* strontium mercury germanide Sr2HgGe (P4/mmm, tetragonal), P4/mmm ordering, 67% unlike pairs: GGA-PBEsol heat of formation -0.55 eV per atom
* gold mercury aluminum sulfide AuHg2AlS4 (I-42m, tetragonal): r²SCAN heat of formation -0.46 eV per atom
* C28H16N2 (C2/c, monoclinic), pressure: 3 GPa: rVV10 average volume per atom 8.7 A^3/atom [observed: C28H16N2 (C2/c) at ambient pressure: volume 10.38 Å³/atom (190 K, diffraction)]
* MgIn2SeSTe2 (Cm, monoclinic): r²SCAN theoretical energy band gap 0.86 eV
* TeO2 (C2/c, monoclinic), [100]–[010] shear strain: +4.5%: rev-vdW-DF2 theoretical smallest valence-to-conduction band gap at the same k-point 3.300 eV [observed: unstrained TeO2 (alpha-TeO2 (paratellurite), P41212): smallest direct gap 3.79 eV (powder, diffuse reflectance spectroscopy)]
* ordered Ba1.5Sr0.5NiSbO6 (P-4m2, tetragonal): GGA-PBEsol electronic DOS in a window of about ±0.4 eV centered on the Fermi energy 0.332 states/eV per atom
* Sc3IrCuNiAl3 (P-62m, hexagonal): r²SCAN electronic DOS in a window of about ±0.4 eV centered on the Fermi energy 0.764 states/eV per atom
* ZnV2Se4 (C2/m), +1.5% biaxial strain in the (001) plane: GGA-PBEsol electronic DOS in a window of about ±0.2 eV centered on the Fermi energy 0.496 states/eV per atom, E_strain 3.065 meV/atom, mean biaxial stress (tension positive) 2.020 GPa
* CaSbO3 (R-3, rhombohedral), in the unit cell of CaBiO3: r²SCAN mean nearest-neighbor separation 2.156 Å, mean distance between the antimony site and the 6 closest atoms 2.206 Å
* lanthanum gold aluminum germanide La2Au3Al4Ge (P-4m2, tetragonal): r2SCAN-L (remark: doubtful: it includes the strain energy of another functional's geometry) heat of formation -0.72 eV per atom
* MgLa3Ru intermetallic (Pm-3m, cubic), (001) in-plane biaxial strain of -0.5%: r²SCAN average volume per atom 33.6 A^3/atom
* TaCo3Si5 (I-4m2): HSE theoretical energy band gap 0.00 eV
* NbRu4Ge3 (Pmmm): GGA-PBEsol electronic DOS in a window of about ±0.2 eV centered on the Fermi energy 0.400 states/eV per atom
* Zn2SnPbW2O12 (P-3, trigonal), in the unit cell of Zn2SnGeW2O12: M11 theoretical energy band gap 8.50 eV
* HfSn2PtS8 (P3m1), +2.4% biaxial strain in the (0001) plane: r2SCAN+rVV10 median photon energy of the optical transitions 4.575 eV, E_strain 13.56 meV/atom, mean biaxial stress (tension positive) 4.059 GPa
* CoFe7 intermetallic (Fm-3m, cubic): HSE (remark: doubtful) C11 -102.7 GPa, C12 292.7 GPa, C44 -296.7 GPa